{"formula": "Mg6Pd2Zn intermetallic", "sg": "#164", "xc": "HISS", "computed band gap [eV]": 0.00}
{"formula": "ScInN2", "sg": "Pmmn", "case": "at 2 GPa", "xc": "DFT-PBEsol", "remark": "without LO-TO splitting", "highest zone-center phonon [cm⁻¹]": 575}
{"formula": "ordered K2PtSe0.5S1.5", "sg": "#5", "xc": "hybrid DFT (HSE06)", "computed band gap [eV]": 2.25}
{"formula": "cesium palladium selenide Cs2PdSe2", "sg": "#71", "xc": "DFT (r2SCAN)", "computed smallest direct gap [eV]": 1.496}
{"formula": "silver(II) fluoride (AgF2)", "sg": "#14", "case": "+1% biaxial strain in the (001) plane", "xc": "DFT (r2SCAN)", "lowest optical phonon at the zone centre (negative if imaginary) [cm⁻¹]": 47.81}
{"formula": "potassium lithium antimonide K2LiSb", "sg": "#160", "xc": "PET-MAD-S 1.6 (machine-learned potential)", "remark": "without LO-TO splitting", "highest zone-center phonon [cm⁻¹]": 239}
{"formula": "ordered Mg0.5Zn0.25Cd0.25Te", "sg": "#6", "xc": "DFT (r2SCAN)", "volume [Å³ per atom]": 32.8}
{"formula": "orthorhombic Sb2Se3", "sg": "Pnma", "case": "-1% uniaxial strain along [001]", "xc": "MACE-MPA-0+D3(BJ) (machine-learned potential)", "energy relative to the unstrained cell [meV/atom]": 0.302, "uniaxial stress, positive in tension [GPa]": -0.355}
{"formula": "Heusler AlRu2Nb", "case": "+1% biaxial strain in the (001) plane", "xc": "DFT-PBEsol", "remark": "without LO-TO splitting", "highest zone-center phonon [cm⁻¹]": 307}
{"formula": "MoWAl intermetallic", "sg": "#63", "xc": "PET-OMat-S (machine-learned potential)", "shear modulus (Hill average) [GPa]": 82.97, "Young's modulus (Hill average) [GPa]": 218.5, "Poisson's ratio (Hill average)": 0.317, "longitudinal speed of sound in a polycrystal [km/s]": 5.342, "transverse speed of sound in a polycrystal [km/s]": 2.768, "elastic Debye temperature [K]": 368.5}
{"formula": "delafossite silver aluminate", "sg": "#166", "case": "+1.6% biaxial strain in the (0001) plane", "expt.": "unstrained AgAlO2 (3-layer polytype, R-3m): highest zone-centre phonon = 711 cm⁻¹ (powder, Raman)", "xc": "DFT-PBEsol", "remark": "without LO-TO splitting", "highest zone-center phonon [cm⁻¹]": 684}
{"formula": "AgHSe", "sg": "#39", "case": "+3% biaxial strain in the (100) plane", "xc": "PET-OMat-S+D3(BJ) (machine-learned potential)", "volume [Å³ per atom]": 20.2}
{"formula": "HfFe2Pd9", "sg": "P-3m1", "xc": "vdW-DF-cx", "remark": "not the ground state; doubtful: it includes the strain energy of another functional's geometry", "formation energy [eV per atom]": -0.34}
{"formula": "Rh3Sn intermetallic", "sg": "#139", "case": "-2% biaxial strain in the (100) plane", "xc": "DFT-PBEsol", "volume [Å³ per atom]": 14.6}
{"formula": "ordered Mg0.5Cd0.5ZnZr", "sg": "#74", "xc": "SevenNet-l3i5 (machine-learned potential)", "remark": "doubtful: it relaxed to a cell whose proportions differ from the given one's by over 8%", "volume [Å³ per atom]": 20.0}
{"formula": "Sn2GeSi", "sg": "Pmm2", "xc": "AM05", "density of states within about 0.2 eV of the Fermi level [states/eV per atom]": 0.063, "shear modulus (Hill average) [GPa]": 32.19, "Young's modulus (Hill average) [GPa]": 80.65, "Poisson's ratio (Hill average)": 0.253, "Vickers hardness (empirical estimate) [GPa]": 4.861, "longitudinal speed of sound in a polycrystal [km/s]": 4.400}
{"formula": "SnBrI3", "sg": "#4", "xc": "DFT (LDA)", "volume [Å³ per atom]": 41.0}
{"formula": "zinc silicide Zn2Si", "sg": "#225", "xc": "DFT-PBEsol", "density of states within about 0.2 eV of the Fermi level [states/eV per atom]": 0.220, "mean Fermi velocity [10⁵ m/s]": 10.06, "shear modulus (Hill average) [GPa]": 24.33, "Young's modulus (Hill average) [GPa]": 66.49, "elastic constant C11 [GPa]": 105.7, "elastic constant C12 [GPa]": 71.58}
{"formula": "NbRuMo2 intermetallic", "sg": "#123", "xc": "DFT (r2SCAN)", "density of states within about 0.2 eV of the Fermi level [states/eV per atom]": 1.042, "mean Fermi velocity [10⁵ m/s]": 3.881}
{"formula": "MgO2", "sg": "Cmcm", "xc": "DFT-PBEsol", "remark": "without LO-TO splitting", "highest zone-center phonon [cm⁻¹]": 893}
{"formula": "YInAl2N4", "sg": "I-4", "xc": "DFT (LDA)", "remark": "doubtful: it includes the strain energy of another functional's geometry", "formation energy [eV per atom]": -1.25}
{"formula": "ordered Mg0.5Cd0.5O", "sg": "#160", "xc": "DFT (r2SCAN)", "remark": "doubtful: two programs disagree under PBEsol", "lattice thermal conductivity along the c axis at 300 K [W/(m K)]": 15.27}
{"formula": "Nb4Cu intermetallic", "sg": "#69", "xc": "DFT-PBEsol", "volume [Å³ per atom]": 16.4}
{"formula": "Cs3AgBr4", "sg": "Pm-3m", "xc": "DFT (r2SCAN)", "formation energy [eV per atom]": -1.55}
{"formula": "PdCuSn2 intermetallic", "sg": "#225", "xc": "PET-OMAD-S (machine-learned potential)", "lowest optical phonon at the zone centre (negative if imaginary) [cm⁻¹]": 46.71}
{"formula": "ordered In0.2Al0.8P0.2As0.8", "sg": "#160", "case": "+1% biaxial strain in the (0001) plane", "xc": "DFT (r2SCAN)", "volume [Å³ per atom]": 23.8}
{"formula": "HgCPN", "sg": "P21/m", "xc": "DFT (LDA)", "electron effective mass [electron masses]": 0.82}
{"formula": "MoInO4F", "sg": "#12", "case": "at 3 GPa", "xc": "DFT-PBEsol", "volume [Å³ per atom]": 14.9}
{"formula": "magnesium cadmium selenide MgCd2Se3", "sg": "#186", "xc": "DFT (r2SCAN)", "lattice constant a [Å]": 4.301, "lattice constant c [Å]": 20.98, "density [g/cm³]": 4.802, "mean distance to the nearest neighbour [Å]": 2.617}
{"formula": "KSbTe2", "sg": "#15", "xc": "DFT-PBEsol", "remark": "without LO-TO splitting", "highest zone-center phonon [cm⁻¹]": 162}
{"formula": "RhGeO4", "sg": "#65", "xc": "hybrid DFT (HSE06)", "elastic Debye temperature [K]": 653.8}
{"formula": "rock-salt NaCl", "sg": "Fm-3m", "case": "+2.4% biaxial strain in the (110) plane", "xc": "DFT (LDA)", "energy relative to the unstrained cell [meV/atom]": 4.170, "mean in-plane stress, positive in tension [GPa]": 1.305}